Simulation summary

[DFT-PBE] Cd6ZnS7 in I-4m2, ε_biax = -3% in the (110) plane: calculated minimum direct band gap = 1.463 eV
[DFT-PBEsol] PbB2CGe in Ima2, at 12 GPa: atomic volume = 14 Å3/atom
[PW91] sodium in Im-3m: atomic volume = 36 Å3/atom [lab value: volume = 39.49 Å³/atom (293 K, diffraction)]
[DFT-PBE] AlB7N8 in Cm: calculated minimum direct band gap = 3.811 eV
[r2SCAN+rVV10] LaInN2 in P4/mmm, external pressure of 3 GPa: density of states N(E) averaged over approximately EF ± 0.2 eV = 0.234 states/eV per atom, mean magnitude of the group velocity on the Fermi surface = 2.896 10⁵ m/s
[DFT (LDA)] CaSnO2, nanosheet: E_vac − E_CBM = 2.2 eV
[r2SCAN+rVV10] InB3N4 in C2/m: calculated bandgap energy = 0.4 eV
[MACE-MPA-0+D3(BJ) (machine-learned potential)] Cd4Zn4STe7 in Cm: formation energy = -0.4 eV atom⁻¹